Computed values

| Crystal | Space group | Case | Method | Remark | Result | lab value |
|---|---|---|---|---|---|---|
| TaTe4 | P4/mcc | - | PET-OMat-S (machine-learned potential) | - | volume 30 Å³/atom | TaTe4 (P4cc): volume = 28.89 Å³/atom (diffraction) |
| Hf₂TaS₂Se₄ | Cm | 2D slab, 2-layer slab | r2SCAN+rVV10 | - | work function 5.1 eV | - |
| PtPdSi2 | Pmn21 | - | DFT (LDA) | - | volume 15 Å³/atom | - |
| HfSe₂ | - | 2D slab | DFT (LDA) | - | ionization energy 5.8 eV | - |
| AlBSb₂ | R3m | (11-20) facet, film 8.0 angstroms in thickness | DFT (PBEsol) | - | electron affinity 4.4 eV | - |
| Ti2AlN | P63/mmc | neutral O interstitial, 32-atom cell, from the pure elements | DFT (LDA) | doubtful: it includes the strain energy of another functional's geometry | formation energy -4.0 eV | - |
| PdPtSbBi | P3m1 | point defect Pt_Bi⁰, 36 atoms per supercell | DFT (r2SCAN) | doubtful: the average over energy may be far from the value at the Fermi level itself, and can even change the other way | density of states within about 0.4 eV of the Fermi level 0.530 states/eV per atom | - |
| MnPTe₃ | - | point defect Si_P in a sheet, 1/6 substitution | DFT (r2SCAN) | doubtful | work function 4.8 eV | - |
| HgTe | F-43m | - | PET-MAD-S 1.6 (machine-learned potential) | - | volume 36 Å³/atom | volume = 34.01 Å³/atom (diffraction) |
| BiSb₃SeTe₅ | Cm | point defect S_Se, 1/4 substitution | revPBE+D3(BJ) | - | substitution energy -0.2 eV | - |
| BN | P-6m2 | 2D slab, 1L | r2SCAN+rVV10 | - | electron affinity 0.9 eV | BN (cubic, F-43m): electron affinity = -0.3 eV |
| PtPdSe₂S₂ | P2₁/c | (001) facet, film 11.3 angstroms in thickness | DFT (LDA) | - | surface energy 0.8 J/m2 | - |